{"formula": "monoclinic LaO7Si2Y", "sg": "C2", "xc": "MACE-MPA-0 (machine-learned potential)", "isotropic shear modulus μ (Hill approximation) [GPa]": 46.71, "polycrystalline Young's modulus (Hill) [GPa]": 124.1, "isotropic Poisson ratio (VRH)": 0.329, "polycrystalline longitudinal sound velocity [km/s]": 6.568, "aggregate shear-wave velocity V_S [km/s]": 3.319, "Debye temperature Θ_D from the average sound velocity [K]": 458.6}
{"formula": "Al", "sg": "Fm-3m", "xc": "EAM (force field)", "isotropic shear modulus μ (Hill approximation) [GPa]": 25.66, "polycrystalline Young's modulus (Hill) [GPa]": 69.08, "C11 [GPa]": 104.6, "C12 [GPa]": 59.97, "C44 [GPa]": 28.16, "measured": "shear modulus 24.5 GPa, Young's modulus 70 GPa (fcc), C11 108.2 GPa (single crystal, 293 K, isothermal), C12 60.41 GPa (single crystal, 300 K), C44 28 GPa (single crystal, 300 K)"}
{"formula": "orthorhombic AlN8Sc4Y3", "sg": "Pmmm", "xc": "PET-OMat-S (machine-learned potential)", "isotropic shear modulus μ (Hill approximation) [GPa]": 124.8, "polycrystalline Young's modulus (Hill) [GPa]": 302.4}
{"formula": "zinc blende magnesium selenide", "xc": "DFT-PBE", "isotropic shear modulus μ (Hill approximation) [GPa]": 15.67, "polycrystalline Young's modulus (Hill) [GPa]": 42.07, "C11 [GPa]": 57.16, "C12 [GPa]": 38.18, "C44 [GPa]": 21.93}
{"formula": "LaYPt4Si4", "sg": "P4mm", "xc": "PET-MAD-S 1.6 (machine-learned potential)", "isotropic shear modulus μ (Hill approximation) [GPa]": 40.89, "polycrystalline Young's modulus (Hill) [GPa]": 111.5, "C11 [GPa]": 208.7, "C12 [GPa]": 73.10, "C13 [GPa]": 118.3, "C33 [GPa]": 200.3}
{"formula": "Ti4TeSe3", "sg": "P-6m2", "xc": "SevenNet-0 (machine-learned potential)", "isotropic shear modulus μ (Hill approximation) [GPa]": 44.65, "polycrystalline Young's modulus (Hill) [GPa]": 114.2, "C11 [GPa]": 111.8, "C12 [GPa]": 46.20, "C13 [GPa]": 84.19, "C33 [GPa]": 191.3}
{"formula": "orthorhombic CaS2SeZn2", "sg": "Imm2", "xc": "DFT-PBEsol", "isotropic shear modulus μ (Hill approximation) [GPa]": 10.62, "polycrystalline Young's modulus (Hill) [GPa]": 29.87, "isotropic Poisson ratio (VRH)": 0.406, "polycrystalline longitudinal sound velocity [km/s]": 4.236, "aggregate shear-wave velocity V_S [km/s]": 1.685}
{"formula": "cubic CuFeNi4S8", "sg": "F-43m", "xc": "MACE-MPA-0 (machine-learned potential)", "isotropic shear modulus μ (Hill approximation) [GPa]": 47.81, "polycrystalline Young's modulus (Hill) [GPa]": 125.2, "C11 [GPa]": 179.4, "C12 [GPa]": 74.67, "C44 [GPa]": 44.99, "isotropic Poisson ratio (VRH)": 0.310}
{"formula": "orthorhombic Al4As3P", "sg": "Pmm2", "xc": "DFT-PBEsol", "isotropic shear modulus μ (Hill approximation) [GPa]": 40.95, "polycrystalline Young's modulus (Hill) [GPa]": 104.1, "isotropic Poisson ratio (VRH)": 0.271, "Vickers hardness (empirical model) [GPa]": 6.184, "polycrystalline longitudinal sound velocity [km/s]": 6.203}
{"formula": "cubic MgNa3Se4Y", "sg": "P-43m", "xc": "PET-OMat-S (machine-learned potential)", "isotropic shear modulus μ (Hill approximation) [GPa]": 6.79, "polycrystalline Young's modulus (Hill) [GPa]": 19.18, "C11 [GPa]": 47.92, "C12 [GPa]": 31.29, "C44 [GPa]": 5.92, "isotropic Poisson ratio (VRH)": 0.413}
{"formula": "trigonal CNNbTi", "sg": "P3m1", "xc": "PET-MAD-S 1.6 (machine-learned potential)", "isotropic shear modulus μ (Hill approximation) [GPa]": 133.2, "polycrystalline Young's modulus (Hill) [GPa]": 339.4, "C11 [GPa]": 457.5, "C12 [GPa]": 89.13, "C13 [GPa]": 154.5, "C33 [GPa]": 575.7, "measured": "CNNbTi (alloy, Fm-3m): Young's modulus 460 GPa (sound velocity)"}
{"formula": "tetragonal Co3Mn3Sn2", "sg": "P4mm", "xc": "SevenNet-l3i5 (machine-learned potential)", "remark": "not the ground state", "isotropic shear modulus μ (Hill approximation) [GPa]": 69.18, "polycrystalline Young's modulus (Hill) [GPa]": 126.4, "C11 [GPa]": 120.1, "C12 [GPa]": -1.32, "C13 [GPa]": 11.62, "C33 [GPa]": 54.50}
{"formula": "orthorhombic lead scandium tantalate", "sg": "Amm2", "xc": "SevenNet-0 (machine-learned potential)", "isotropic shear modulus μ (Hill approximation) [GPa]": 41.71, "polycrystalline Young's modulus (Hill) [GPa]": 110.0}
{"formula": "WMoTe4", "sg": "P-6m2", "xc": "rev-vdW-DF2", "isotropic shear modulus μ (Hill approximation) [GPa]": 32.12, "polycrystalline Young's modulus (Hill) [GPa]": 76.11, "C11 [GPa]": 129.8, "C12 [GPa]": 28.41, "C13 [GPa]": 11.87}
{"formula": "cubic tungsten", "sg": "Fm-3m", "xc": "GFN1-xTB (tight binding)", "remark": "doubtful: the cell is unstable against strain in DFT", "isotropic shear modulus μ (Hill approximation) [GPa]": 25.99, "polycrystalline Young's modulus (Hill) [GPa]": 75.68, "C11 [GPa]": 289.4, "C12 [GPa]": 285.6, "C44 [GPa]": 77.61, "measured": "W (Im-3m): shear modulus 160.6 GPa (293 K), Young's modulus 390 GPa"}
{"formula": "monoclinic silver indium tungstate", "sg": "P2", "xc": "PET-OMAD-S+D3(BJ) (machine-learned potential)", "isotropic shear modulus μ (Hill approximation) [GPa]": 43.98, "polycrystalline Young's modulus (Hill) [GPa]": 119.3, "isotropic Poisson ratio (VRH)": 0.356, "polycrystalline longitudinal sound velocity [km/s]": 4.901, "aggregate shear-wave velocity V_S [km/s]": 2.317, "Debye temperature Θ_D from the average sound velocity [K]": 337.8}